- orthorhombic Y2S2Te in Immm: DFT (r2SCAN) volume 30 Å³/atom
- beta-HgS in F-43m, +3% biaxial strain in the (001) plane: Stillinger-Weber (force field) volume 26 Å³/atom; vs experimental value: unstrained HgS (F-43m): volume = 25.05 Å³/atom (diffraction)
- Al3P2As in Imm2, +1.6% biaxial strain in the (001) plane: DD-r2SCANH calculated energy band gap 2.2 eV
- tetragonal RhPdZnGe in P4mm: r2SCAN+D3(BJ)-ATM in-plane ρλ product 10.49 10⁻¹⁶ Ω m², bulk resistivity × MFP, c direction 20.32 10⁻¹⁶ Ω m²
- trigonal AgLi2LaP2 in P-3m1, +3% strain applied along the [0001] axis: Hartree-Fock calculated lowest direct band-gap energy E_dir 6.050 eV
- cubic ScHfRuPt in F-43m: hybrid DFT (HSE06) volume 17 Å³/atom
- Ruddlesden–Popper Ba3Hf2S7 in I4/mmm: DFT (PBEsol) volume 26 Å³/atom
- Ag2Pb2S3 in C2/m: LC-ωPBE volume 25 Å³/atom
- hexagonal TaNi6Cu in P-6m2: HISS density of states within about 0.2 eV of the Fermi energy 0.257 states/eV per atom
- Cd4HgSTe4 in R3m: DFT (r2SCAN) effective mass of electrons 0.05 m_0
- tetragonal CuAgCoBr4 in I-4, +1.5% strain applied along the [110] axis: r2SCAN+rVV10 maximum spin magnetic moment on a single atom 2.493 μB, strain-induced change in total energy 0.218 meV per atom, uniaxial stress (tension positive) 0.179 GPa
- tetragonal TiAu3In2 in P4/mmm: DFT (PBEsol) calculated energy band gap 0.0 eV